Computed values

- ordered Hf₀.₇₅Ti₀.₂₅SeTe, sheet: DFT-r2SCAN DOS near EF (about ±0.2 eV) 0.173 states/eV per atom
- fcc Ni: DFT-PBE DOS near EF (about ±0.2 eV) 1.647 states/eV per atom, average Fermi velocity 2.866 10⁵ m/s, near-EF spin polarization -78.84 %, largest local magnetic moment (spin contribution) 0.641 μB [expt.: ordered moment = 0.6 μB (for Ni, reduced to saturation at 0 K)]
- TiNbAl₆ in C2/m: optB88-vdW DOS near EF (about ±0.2 eV) 0.343 states/eV per atom
- Hf₂Pb₃C₃Sn₂ in R3m, at 2 GPa: DFT (LDA) DOS near EF (about ±0.2 eV) 0.511 states/eV per atom
- Pb₂NCl in R3̄m, at 1 GPa: DFT-PBEsol DOS near EF (about ±0.2 eV) 0.125 states/eV per atom
- rock salt ZnSe: DFT-r2SCAN (remark: doubtful) DOS near EF (about ±0.2 eV) 0.184 states/eV per atom
- Zr₅C₂O₃ in R3̄m: LAK DOS near EF (about ±0.2 eV) 0.387 states/eV per atom
- CrZrCN in R3m, -1% biaxial strain in the (0001) plane: DFT (LDA) (remark: not the ground state) DOS near EF (about ±0.2 eV) 0.676 states/eV per atom, average Fermi velocity 2.652 10⁵ m/s, near-EF spin polarization 51.08 %, largest local magnetic moment (spin contribution) 1.865 μB